## RhTcHf2 (space group #123)
DFT (r2SCAN) results
volume: 17.1 Å³ per atom

## GaTi53C27N27 (space group #1)
DFT (r2SCAN) results
volume: 9.8 Å³ per atom

## PtLaSr (space group #62)
DFT (r2SCAN) results
volume: 30.3 Å³ per atom

## Na2BeSiO4 (space group Pca21)
DFT (r2SCAN) results
volume: 10.4 Å³ per atom
measured: volume = 10.51 Å³/atom (diffraction)

## Sm2As4O9 (space group #2)
PBE0 results
volume: 15.7 Å³ per atom

## Al2Mn3Ge (space group #12)
DFT (r2SCAN) results
volume: 13.9 Å³ per atom

## Fe3MnBi4O12 (space group #1)
r²SCAN+rVV10 results
volume: 12.2 Å³ per atom

## AuZr5Sb3 (space group #193), no spin
DFT (r2SCAN) results
volume: 21.6 Å³ per atom

## GaTi6N3 (space group P21/m)
DFT (r2SCAN) results
volume: 12.5 Å³ per atom

## Ti2CN (space group #123)
DFT (r2SCAN) results
volume: 9.8 Å³ per atom

## arsenopyrite-type RuSbTe
r²SCANh results
volume: 22.0 Å³ per atom

## Sr8Bi5As (space group I-4)
r²SCAN+rVV10 results
volume: 35.6 Å³ per atom

## Ru3Pr2Ge5 (space group #72)
DFT (r2SCAN) results
volume: 18.4 Å³ per atom
measured: Ru3Pr2Ge5 (P4/mnc): volume = 17.77 Å³/atom (298 K, diffraction)

## Al8Li8Rb16H47F (space group #1)
r²SCANh results
volume: 14.5 Å³ per atom

## HgPm2Se (space group #123)
DFT (r2SCAN) results
volume: 28.2 Å³ per atom

## VS3 (space group #11)
r²SCAN+D4 results
volume: 17.9 Å³ per atom